DFT results

crystal	symmetry	method	result	observed
tetragonal ordered Cs₀.₅Rb₀.₅TlBr₄	I4̄, tetragonal	r²SCAN+rVV10 shifted to the HSE06 gap	refractive index at long wavelengths 1.87; electronic permittivity 3.48; refractive index at 589 nm 1.96; birefringence at long wavelengths 0.022; birefringence at 589 nm 0.028; Abbe number 11	-
monoclinic Bi₂SbSe₄	C2/m, monoclinic	r²SCAN+rVV10	states at Fermi level with spin-orbit coupling 0.36 per eV per atom	-
Zr6TiAs2	P-62m	r²SCAN	states at the Fermi level per eV per atom of its element (Zr 4d) 0.60; states at the Fermi level per eV per atom of its element (Ti 3d) 0.55; states at the Fermi level per eV per atom of its element (As 4s) 0.004; states at the Fermi level per eV per atom of its element (As 4p) 0.070	-
WB2	Pmmn	r²SCAN	bulk modulus 321 GPa	WB2 (P63/mmc): bulk modulus = 349 GPa (powder, ultrasonic)
orthorhombic NiTeO₃	Pnma, orthorhombic	r²SCAN+U shifted to the HSE06 gap	onset of direct absorption at 1 per μm 3.93 eV; calculated onset above band gap 0.13 eV; onset of direct absorption at 10 per μm 4.26 eV; direct absorption at 589 nm 0.00 per μm; efficiency of an ideal solar cell 0.5 μm thick by direct absorption 0.1 %	-
monoclinic KCO₂N₃	P2₁/c, monoclinic	r²SCAN shifted to the HSE06 gap	onset of direct absorption at 1 per μm 4.79 eV; calculated onset above band gap 0.07 eV; onset of direct absorption at 10 per μm 4.85 eV; direct absorption at 589 nm 0.00 per μm; efficiency of an ideal solar cell 0.5 μm thick by direct absorption 0.0 %	-
triclinic C₁₉H₁₂BrN	P1̄, triclinic	r²SCAN+rVV10	nearest neighbours (C–H) 1.08 Å; nearest neighbours (C–N) 1.33 Å; nearest neighbours (C–C) 1.36 Å; nearest neighbours (C–Br) 1.91 Å	-
orthorhombic W₂CoB₂	Immm, orthorhombic	r²SCAN	elastic constant (C11) 594 GPa; elastic constant (C12) 244 GPa; elastic constant (C13) 252 GPa; elastic constant (C22) 644 GPa; elastic constant (C23) 180 GPa; elastic constant (C33) 637 GPa	-